LuScRu2 (Fm-3m)
functional: DFT (r2SCAN)
formation enthalpy: -0.50 eV/atom

MnBe₂Si (R3m)
functional: DFT (PBEsol)
formation enthalpy: -0.07 eV/atom

Pt₅SnP (P4/mmm)
functional: DFT (r2SCAN)
formation enthalpy: -0.41 eV/atom

SrMnO3 (Pm-3m)
functional: DFT (r2SCAN)
formation enthalpy: -2.59 eV/atom

YHf3N4 (Pm-3m)
functional: DFT (r2SCAN)
formation enthalpy: -1.86 eV/atom

SnGeTe2 (Pm)
functional: r2SCAN+rVV10
formation enthalpy: -0.14 eV/atom

Ba₂La₂O₅ (Pnma)
functional: hybrid DFT (HSE06)
formation enthalpy: -3.04 eV/atom

BaAl₂O₄ (barium aluminate) (P2₁2₁2₁)
functional: DFT (r2SCAN)
formation enthalpy: -3.33 eV/atom
experiment: BaAl2O4 (P63): formation enthalpy -2324 kJ/mol, or -3.441 eV/atom (298 K, Kubaschewski's thermochemical tables)

Cs₂HfO₃ (Cmcm)
functional: r2SCAN+rVV10
formation enthalpy: -2.77 eV/atom

SrGaGeH (P3m1)
functional: DFT (r2SCAN)
formation enthalpy: -0.59 eV/atom

Bi6Cr2O15 (Ccc2)
functional: r2SCAN+rVV10
formation enthalpy: -1.60 eV/atom

AgPd₅S₈ (F4̄3m)
functional: DFT (r2SCAN)
formation enthalpy: -0.28 eV/atom

moganite (silica) (C2/c)
functional: DFT (r2SCAN)
formation enthalpy: -3.01 eV/atom
experiment: SiO2 (alpha quartz, P3121): formation enthalpy -910.94 kJ/mol

Y₅Os₂O₁₂ (C2/m)
functional: DFT (r2SCAN)
formation enthalpy: -2.98 eV/atom

ZnBe₃Te₄ (I4̄2m)
functional: r2SCAN+rVV10
formation enthalpy: -0.47 eV/atom

Ti2Se (Pnnm)
functional: r2SCAN+rVV10
formation enthalpy: -0.96 eV/atom